First-principles data

SevenNet-l3i5 (machine-learned potential) predicts that galena (PbS) (Fm-3m) has a mean atomic volume of 27.1 A^3/atom. In the lab, PbS (Fm-3m) shows a volume of 26.15 Å³/atom (diffraction).

vdW-DF2 predicts that CoCu3 (R-3m) (-1.5% biaxial strain in the (11-20) plane) has a total magnetic moment per atom of 0.41 μB per atom.

MACE-MPA-0 (machine-learned potential) predicts that Sr2IrO2S2 (Imm2) has a mean atomic volume of 19.0 A^3/atom.

DFT (r2SCAN) gives TiNbC2 (Fd-3m) a density of states N(E) averaged over approximately E_F ± 0.4 eV of 0.304 states/eV per atom and an energy relative to the R-3m ordering of 0.051 meV/atom.

DFT (PBE) gives La2NiInSb4 (P-4m2) a mean atomic volume of 26.5 A^3/atom.

DFT (PBEsol) predicts that TiTaC2 (P4/mmm) (-1% uniaxial strain along [100]) has a wavenumber of the lowest-lying optical phonon at the Brillouin zone centre (negative if imaginary) of 241.2 cm⁻¹.

hybrid DFT (HSE06) gives NbV3O8 (Cm) (spins ferromagnetic) a largest on-site spin moment of 1.355 Bohr magnetons.

DFT (PBEsol) predicts that a sheet of GeSn2S3Se3 (remark: doubtful) has an ionization potential of 6.18 eV.

DFT (PBEsol) gives GaAlP2 (R3m) (-3.6% biaxial strain in the (0001) plane, other dimensions held) (remark: without LO-TO splitting) an ω_max(Γ) of 485 cm⁻¹.

DFT (PBEsol) gives A15 Zr3Sn a wavenumber of the lowest-lying optical phonon at the Brillouin zone centre (negative if imaginary) of 90.32 cm⁻¹.

CHGNet 0.3.0 (machine-learned potential) predicts that cubic YSn3 has a mean atomic volume of 26.2 A^3/atom.

DFT (LDA) predicts that ordered Ba0.5Sr0.5H2 (P4/mmm) (remark: doubtful: the gap is so narrow that the bands may be inverted) has an average electron effective mass of 0.39 m₀.

DFT (r2SCAN) gives ZnIn2SnO6 (P-6m2) a mean atomic volume of 12.7 A^3/atom.

SevenNet-0 (machine-learned potential) gives cubic ZrO2 (Fm-3m) a G_VRH of 93.13 GPa, a VRH Young's modulus of 245.6 GPa, an elastic modulus C11 of 445.3 GPa, an elastic modulus C12 of 115.9 GPa, an elastic modulus C44 of 62.36 GPa and a Poisson's ratio (Voigt–Reuss–Hill average) of 0.319. In the lab, it shows a Young's modulus of 210 GPa (cubic), a C11 of 410 GPa (cubic, single crystal, Y2O3-stabilised, 4-20 wt% Y2O3), a C12 of 110 GPa (cubic, single crystal, Y2O3-stabilised, 4-20 wt% Y2O3), a C44 of 60 GPa (cubic, single crystal) and a Poisson's ratio of 0.31 (cubic, 298 K). In the lab, ZrO2 (monoclinic, P21/c) shows a shear modulus of 96.5 GPa.

DFT (r2SCAN) predicts that LaCeAl2Sn2 (P-6m2) (remark: doubtful) has a density of states N(E) averaged over approximately E_F ± 0.4 eV of 0.577 states/eV per atom and an electron spin polarization in an energy window around E_F of 44.98 %.

DFT (r2SCAN) predicts that ordered Ta0.5Nb0.5As (Imm2) has a unit-cell parameter a of 3.442 angstrom, a lattice parameter b of 3.456 angstrom, a c lattice constant of 11.76 angstrom, a D_calc of 10.06 g/cm³, a mean NN distance of 2.618 angstrom and a smallest first-neighbour distance of niobium of 2.619 angstrom.